First-principles data

At the r2SCAN meta-GGA level, the (101) surface of Hf4CuP (P4/mcc) (6.0 Å film) shows a nearest-neighbor distance averaged over all atoms of 2.642 Å, a separation of the film's two opposite outermost atomic planes of 4.548 Å and a shortest interatomic distance of 2.565 Å.
At the PET-OMat-S (machine-learned potential) level, the Ga2Ni2Ba (1 0 0) surface (No. 139) (6.2-Å-thick slab) shows a surface energy of 0.75 J/m2.
According to r2SCAN meta-GGA, a neutral yttrium vacancy defect (VY) (4-fold site) in Ga2InY5 (No. 140) (calculated in a cell of 32 atoms) has a N(E) within ~0.4 eV of EF of 0.778 states/eV per atom.
At the SCAN+rVV10 level, a neutral ytterbium vacancy defect (VYb) in Ni2Yb (No. 227) (supercell of 24 atoms, under nickel-rich conditions) shows a formation energy E_f of 1.01 eV.
At the MACE-MPA-0 (machine-learned potential) level, the CoMgAs (1 1 0) surface (No. 62) (5.0-Å-thick slab) shows a surface energy of 1.10 J/m2.
At the r2SCAN meta-GGA level, Ge substituting for Ga in LaIr2Ga2 (I4/mmm) (1 in 10) shows a substitution energy E_sub of -0.26 eV.
At the revPBE0 level, Bi2FeF8 (No. 12) shows a theoretical E_gap of 4.08 eV.
According to DFT (PBEsol), the Sc5YP6 (0 1 0) surface (No. 12) (11.3-Å-thick slab) has a WF of 4.29 eV.
At the DFT (PBEsol) level, YScO3 (Pnma) shows a Voigt–Reuss–Hill shear modulus of 86.20 GPa, a Young's modulus E in the Hill approximation of 222.4 GPa, a VRH Poisson's ratio of 0.290, a longitudinal acoustic velocity (polycrystalline average) of 7.625 km/s, a polycrystalline shear wave velocity of 4.148 km/s and a θD^el of 600.8 K.
At the HSE06 hybrid DFT level, monoclinic V6C5 (No. 12) shows a N(E) within ~0.4 eV of EF of 0.355 states/eV per atom.
At the r2SCAN meta-GGA level, the Pt4Rh (1 1 0) surface (No. 87) (4.4-Å-thick slab) shows a surface energy of 2.28 J/m2.
According to DFT (PBEsol), yttrium-site strontium (SrY) in CuYSe2 (No. 14) (on 1 of 8 sublattice sites) has a substitution energy E_sub of 1.07 eV.
At the DFT (PBEsol) level, the LiNaTe (1 0 0) surface (No. 129) (6.7-Å-thick slab) shows a theoretical direct gap Eg,dir of 1.710 eV.
According to PET-OMAD-S (machine-learned potential), Mg substituting for Hf in Hf2Ge (I4/mcm) (1 in 16) has a substitution energy E_sub of 1.26 eV.
According to HSE06 hybrid DFT, Bi2Sr4Rb2O9F (No. 1) (near pair) has a theoretical maximum gap around the Fermi energy of 1.902 eV and a theoretical HOMO-LUMO gap of 1.902 eV.
At the vdW-DF-cx level, aluminum-site arsenic (AsAl) (next to 9 Al and 5 Ru) in Al3Ru2 (No. 139) (on 1 of 27 sublattice sites) (remark: doubtful: it includes the strain energy of another functional's geometry) shows a substitution energy E_sub of 0.38 eV.
According to HSE06 hybrid DFT, cubic potassium metatantalate has a volume per atom of 12.7 Å3/atom. In experiments on KTaO3 (Pm-3m), the volume is 12.69 Å³/atom (298 K, diffraction).
According to r²SCAN+rVV10, copper-site cobalt (CoCu) (site 6 of 6) in Cu11Sb3 (No. 6) (on 1 of 22 sublattice sites) (remark: doubtful: it includes the strain energy of another functional's geometry) has a substitution energy E_sub of 0.52 eV.
According to HSE06 hybrid DFT, the PbHfCa2O6 (0 1 0) surface (No. 14) (11.6-Å-thick slab) has an IP of 7.15 eV.
At the r²SCAN+D3(BJ) level, a 2D form of Mo2ZrSe4Te2 (No. 8) (2 ML) shows a theoretical E_gap of 0.00 eV.
At the HSE06 hybrid DFT level, ScGaO3 (P63/mmc) shows a volume per atom of 11.0 Å3/atom.
At the r2SCAN meta-GGA level, a neutral phosphorus-on-gallium antisite defect (PGa) (site 1 of 6) in Ga6P4AsSb (No. 6) (calculated in a cell of 24 atoms) shows a theoretical HOMO-LUMO gap of 0.000 eV.
According to HSE06 hybrid DFT, magnesium-site zinc (ZnMg) in CuAg5Mg2 (No. 55) (on 1 of 8 sublattice sites) has a substitution energy E_sub of 0.40 eV.
At the HSE06 hybrid DFT level, ordered Pb2SnSTe0.5Se1.5 (No. 38) shows an average distance from Te to its 6 nearest neighbors of 3.195 Å.
According to r2SCAN meta-GGA, BaSrIn4O8 (Pm) has a volume per atom of 15.3 Å3/atom.
According to BEEF-vdW, the In3PtSc4 (1 1 0) surface (No. 123) (6.8-Å-thick slab) (remark: doubtful: it includes the strain energy of another functional's geometry) has a surface energy of 1.02 J/m2.
According to DFT (PBEsol), Sn3AuCuAg2Pd5 (No. 8) has a polycrystalline shear wave velocity of 1.576 km/s and a θD^el of 209.1 K.
At the DFT-LDA level, the (11-20) surface of Hf2C (R-3m) (8.1 Å film) shows a WF of 3.47 eV.
At the r2SCAN meta-GGA level, aluminum-site beryllium (BeAl) (next to 4 As) in ordered AlP0.25As0.75 (No. 115) (on 1 of 16 sublattice sites) shows a lattice parameter along the a axis of 3.947 Å, a c-axis lattice parameter of 11.26 Å, an average distance from the dopant site to its 4 nearest neighbors of 2.294 Å and a lattice volume change on a per-atom basis of -1.544 %.
At the DFT (PBEsol) level, the CaAs2 (0 1 0) surface (No. 11) (3.8-Å-thick slab) shows a surface energy of 0.69 J/m2.
According to DFT (PBEsol), the Mo5WTa6 (0 0 1) surface (No. 71) (13.5-Å-thick slab) has a N(E) within ~0.2 eV of EF of 0.820 states/eV per atom.
According to r²SCAN+D3(BJ), a neutral selenium vacancy defect (VSe) (site 3 of 4) in Sn2TaS2Se4 (No. 156) (calculated in a cell of 36 atoms) has a mean outward NN displacement Δr around the defect of -0.016 Å and a maximum atomic displacement in the host lattice of 0.617 Å.